Crystal; Space group; Case; Functional; Result; measured
Ta2WMo6; C2/m; -; DFT-r2SCAN; "unit-cell edge length a 13.14 angstrom; cell parameter along the b axis 4.490 angstrom; c-axis lattice parameter 5.280 angstrom; crystallographic density D_x 12.84 g/cm^3; mean nearest-neighbour distance 2.736 angstrom; conventional unit cell angle β 111.4 °"; -
C12H4I4O2S4; P-1; at 8 GPa; r2SCAN+rVV10; "unit-cell edge length a 6.356 angstrom; cell parameter along the b axis 6.670 angstrom; c-axis lattice parameter 9.196 angstrom; crystallographic density D_x 3.973 g/cm^3; mean nearest-neighbour distance 1.418 angstrom; smallest first-neighbour distance of hydrogen 1.074 angstrom"; C12H4I4O2S4 (P-1): a = 7.1, b = 7.729, c = 9.751 Å (single crystal, 300 K, synchrotron single-crystal X-ray diffraction, on the paper's own axes)
HfSnS2Se2; Cm; -; rVV10; "unit-cell edge length a 13.75 angstrom; cell parameter along the b axis 3.741 angstrom; c-axis lattice parameter 6.699 angstrom; crystallographic density D_x 5.677 g/cm^3; mean nearest-neighbour distance 2.603 angstrom; conventional unit cell angle β 118.2 °"; -
La3YSc2O6; C2/m; -0.5% uniaxial strain along [001]; DFT-r2SCAN; "unit-cell edge length a 6.648 angstrom; cell parameter along the b axis 11.53 angstrom; c-axis lattice parameter 6.612 angstrom; crystallographic density D_x 4.798 g/cm^3; mean nearest-neighbour distance 2.150 angstrom; smallest first-neighbour distance of yttrium 2.138 angstrom"; -
LuYIn6; P4/mmm; -; DFT-r2SCAN; "unit-cell edge length a 4.593 angstrom; c-axis lattice parameter 9.184 angstrom; crystallographic density D_x 8.166 g/cm^3; mean nearest-neighbour distance 3.231 angstrom"; -
Sn2Si4GeC; Pm; -; DFT-r2SCAN; "unit-cell edge length a 6.727 angstrom; cell parameter along the b axis 3.900 angstrom; c-axis lattice parameter 6.793 angstrom; crystallographic density D_x 4.317 g/cm^3; mean nearest-neighbour distance 2.204 angstrom; conventional unit cell angle β 110.3 °"; -
CeLi2In; Fm-3m; -; DFT-PBEsol; "unit-cell edge length a 6.901 angstrom; crystallographic density D_x 5.434 g/cm^3; mean nearest-neighbour distance 2.988 angstrom"; -
CoNiCl6; P-31m; uniaxial [0001] strain of +2%; rev-vdW-DF2; "unit-cell edge length a 5.869 angstrom; c-axis lattice parameter 5.752 angstrom; crystallographic density D_x 3.197 g/cm^3; mean nearest-neighbour distance 2.249 angstrom; smallest first-neighbour distance of cobalt 2.242 angstrom; longest center-to-vertex distance in the Co coordination polyhedron 2.242 angstrom"; -